We ran DFT-PBEsol on ordered AlP<sub>0.5</sub>As<sub>0.5</sub> in Cm (remark: without LO-TO splitting) and found that its highest zone-center phonon frequency is 428 cm⁻¹. When NiPtSi in F-43m is calculated with DFT-r2SCAN (remark: without LO-TO splitting), the highest zone-center phonon frequency is 276 cm⁻¹. When SiC<sub>7</sub> in P-43m ((001)-plane biaxial strain: +2.4%) is calculated with DFT-r2SCAN (remark: without LO-TO splitting), the highest zone-center phonon frequency is 1210 cm⁻¹. We ran DFT (LDA) on HgZnS2 in P3m1 (remark: without LO-TO splitting) and found that its highest zone-center phonon frequency is 338 cm⁻¹. We ran PBE+D3(BJ) on ordered AlTe<sub>0.5</sub>Se<sub>0.5</sub> in R3m (remark: without LO-TO splitting) and found that its highest zone-center phonon frequency is 446 cm⁻¹. When AlGa<sub>5</sub>Sb<sub>6</sub> in R3 is calculated with PET-OMat-S (machine-learned potential) (remark: without LO-TO splitting), the highest zone-center phonon frequency is 291 cm⁻¹. We ran PET-OMAD-S (machine-learned potential) on ZrNb2MoN4 in P-3m1 (remark: without LO-TO splitting) and found that its highest zone-center phonon frequency is 564 cm⁻¹. We ran MACE-MPA-0 (machine-learned potential) on Ba2SrSn3O9 in P-3m1 (remark: without LO-TO splitting) and found that its highest zone-center phonon frequency is 710 cm⁻¹. When hexagonal ZnS (under uniaxial strain of +1.5% in the [0001] direction) is calculated with DFT-PBEsol (remark: without LO-TO splitting), the highest zone-center phonon frequency is 329 cm⁻¹. Experiment gives unstrained ZnS (F-43m) a highest zone-centre phonon of 277.5 cm⁻¹ (16 K, Raman scattering). When CaPbNb2O6 in P4/mmm is calculated with MACE-MPA-0 (machine-learned potential) (remark: without LO-TO splitting), the highest zone-center phonon frequency is 604 cm⁻¹. We ran PET-OMAD-S (machine-learned potential) on PbRbCsBrI<sub>5</sub> in Imm2 (remark: without LO-TO splitting) and found that its highest zone-center phonon frequency is 131 cm⁻¹. When Zn<sub>6</sub>SSe<sub>5</sub> in Cm is calculated with PET-OMAD-S+D3(BJ) (machine-learned potential) (remark: without LO-TO splitting), the highest zone-center phonon frequency is 313 cm⁻¹. When a freestanding sheet of CdF<sub>2</sub> is calculated with PET-OMat-S (machine-learned potential) (remark: without LO-TO splitting), the highest zone-center phonon frequency is 294 cm⁻¹. We ran GFN1-xTB (tight binding) on B<sub>2</sub>PN in P-4m2 (remark: without LO-TO splitting) and found that its highest zone-center phonon frequency is 909 cm⁻¹. When hcp Zn in P63/mmc is calculated with DFT (LDA) (remark: without LO-TO splitting), the highest zone-center phonon frequency is 164 cm⁻¹. Experimentally, it has a highest zone-centre phonon of 4.57 THz (hcp, 80 K, Γ3+ mode). We ran MACE-MPA-0 (machine-learned potential) on OsCa<sub>2</sub>H<sub>6</sub> in Fm-3m ((110)-plane biaxial strain: -1%) (remark: without LO-TO splitting) and found that its highest zone-center phonon frequency is 1918 cm⁻¹.